First-principles data

Calculations on ScGe2 (scandium digermanide) (space group Cmcm) with HSE12s yield a calculated Eg of 0.00 eV. When ScGe2 (Cmcm) is measured, the band gap is 0 eV (a metal, no gap).

Calculations on ZnSnAs2 (zinc tin diarsenide) (space group P-4m2) with DFT (r2SCAN) yield a volume per atom of 25.3 Å³ per atom. As measured, ZnSnAs2 (I-42d) has a volume of 25.04 Å³/atom (diffraction).